DFT results

## Ga2Sb2Te5Se (space group P1), fixed Ga2Al2Te5Se cell
r2SCAN results
calculated E_gap: 0.30 eV

## GeSn3 (space group Pmmn)
HSE06 results
calculated E_gap: 0.00 eV

## magnesium orthostannate (Mg2SnO4) (space group P-3m1)
HSE06 results
calculated E_gap: 3.65 eV

## RbPbAs (space group P63mc)
MVS results
calculated E_gap: 0.89 eV

## Mg3Y4Sn (space group R-3m)
MS-PBEl results
calculated E_gap: 0.00 eV

## SnGeSi4N8 (space group Pm), +1% uniaxial strain along [100], other dimensions held
HSE06@PBE results
calculated E_gap: 4.20 eV

## α-strontium metasilicate, +2.4% strain along the [010] axis, no transverse cell relaxation
r2SCAN+D3(BJ) results
calculated E_gap: 5.19 eV

## Ba2IrPtS6 (space group Fm-3m)
HSEsol results
calculated E_gap: 0.00 eV

## RuCo2Ni (space group Cm)
BLYP results
calculated E_gap: 0.00 eV

## WGeO4 (space group Pnna), under biaxial strain of +2% in the (001) plane
r2SCAN results
calculated E_gap: 1.54 eV

## AuAlO2 (space group R3m)
LDA results
calculated E_gap: 0.00 eV

## BaMnAs (space group P4/nmm)
LDA (VWN) results
calculated E_gap: 0.00 eV

## AgCu3Al3 (space group I4mm), on the lattice of AgCu3In3
MS-PBEl results
calculated E_gap: 0.00 eV

## Ba2MgSb2 (space group P-3m1)
HSE12 results
remark: doubtful: the k-points may have missed a band edge, or a crossing of bands
calculated E_gap: 0.15 eV

## silicon disulfide (SiS2) (space group I-42d), under 6 GPa
AM05 results
calculated E_gap: 2.33 eV

## Fe7Sn7F34 (space group C2/m)
r2SCAN+rVV10 results
remark: not the ground state
calculated E_gap: 0.15 eV

## VSe (space group P63/mmc), +2% biaxial strain in the (0001) plane, other dimensions held
HSE06 results
remark: not the ground state
calculated E_gap: 1.39 eV

## LaSc3As4Se4 (space group Pm), under biaxial strain of +2.25% in the (010) plane
HSE06 results
calculated E_gap: 0.36 eV

## WZrS4 (space group Cmm2)
HSE06+D3(BJ) results
calculated E_gap: 0.00 eV

## digallium pentatelluride (Ga2Te5) (space group Cmc21)
HSE06 results
calculated E_gap: 1.25 eV
experiment: Ga2Te5 (I4/m): smallest direct gap = 1.36 eV (film, optical absorption corrected for scattering)

## Be2AlGaSi2N6 (space group P1)
mTASK results
calculated E_gap: 6.17 eV

## CsScH2P2O8 (space group P21/c), uniaxially strained by +1.5% along [100]
vdW-DF-C09 results
calculated E_gap: 4.91 eV

## NaLiZnTe2 (space group P3m1), under biaxial strain of +3% in the (0001) plane
mTASK results
calculated E_gap: 2.12 eV

## selenium dioxide (SeO2) (space group Pmc21), under biaxial strain of -0.75% in the (100) plane
PBE0 results
calculated E_gap: 5.90 eV